PdB2O4 (I-42d): calculated and measured properties

Density
- measured: 4.92 g/cm³ (CuB2O4 type, single crystal, calculated from lattice parameters, X-ray)
- calculated, r²SCAN+rVV10: 4.94 g/cm³
- calculated, r²SCAN0: 5 g/cm³
- calculated, r²SCAN: 4.91 g/cm³

Volume
- measured: 9.24 Å³/atom (diffraction)
- calculated, r²SCAN: 9.28 Å³/atom
- calculated, r²SCAN+rVV10: 9.22 Å³/atom
- calculated, r²SCAN0: 9.1 Å³/atom